First-principles data

MoPt2-type Ni2V, (001) biaxial strain, ε = +2.4% by HSE06 → electronic density of states near the Fermi level (within about 0.2 eV) 0.650 states/eV per atom, average Fermi velocity 4.723 10⁵ m/s, strain energy E_s 15.98 meV/atom, avg. in-plane stress (+ = tension) 9.318 GPa
Sr2SnO4 [P21/c], -0.8% uniaxial strain along [010] by optB88-vdW → calculated bandgap 2.55 eV; vs lab value: unstrained Sr2SnO4 (Cmce): optical gap = 4.6 eV (roughly, at an unstated temperature, by optical absorption)
MgAu2 [P6_3/mmc, No. 194], lattice parameters set to Au2Al values by r2SCAN → electronic density of states near the Fermi level (within about 0.2 eV) 0.274 states/eV per atom
AuCs5As2 [R-3m, No. 166] by MN15-L → CBM effective mass 0.43 mₑ